First-principles data

formula & symmetry & case & method & cell volume per atom [Å³ per atom] & measured \\
\hline
K2ZnF4 & I4/mmm & - & DFT-PBEsol & 15.4 & volume = 15.42 Å³/atom (diffraction) \\
CaO & P6$_3$/mmc & - & optB88-vdW & 13.9 & CaO (Fm-3m): volume = 13.95 Å³/atom (298 K, diffraction) \\
Cu$_3$PSe$_4$ & P$\bar{4}$3m & ε$_{biax}$ = +1% in the (001) plane & DFT-PBEsol & 20.2 & unstrained Cu3PSe4 (Pmn21): volume = 20.45 Å³/atom (diffraction) \\
ZrAuGa$_2$ & P4/mmm & 1.5 GPa & PET-MAD-S 1.6 (machine-learned potential) & 17.2 & - \\